## ZrSiO4 (zirconium silicate) [F-43m, no. 216]
PET-OMat-S (machine-learned potential) results
volume: 23.8 Å³/atom
lab value: ZrSiO4 (I41/amd): volume 10.86 Å³/atom (diffraction)

## Ce2YLuO6 [Pm, no. 6]
r2SCAN results
largest spin moment on one atom: 0.959 μB

## Au3Ag2Cu2Sn2 [P3m1, no. 156]
MACE-MPA-0 (machine-learned potential) results
remark: without LO-TO splitting
highest zone-center phonon: 143 cm-1

## TiHfSi2 [Pmm2, no. 25], at the lattice parameters of TiTaSi2
PBEsol results
mean distance to the nearest neighbour: 2.584 Å
mean distance from the Hf site to its 12 nearest neighbours: 2.789 Å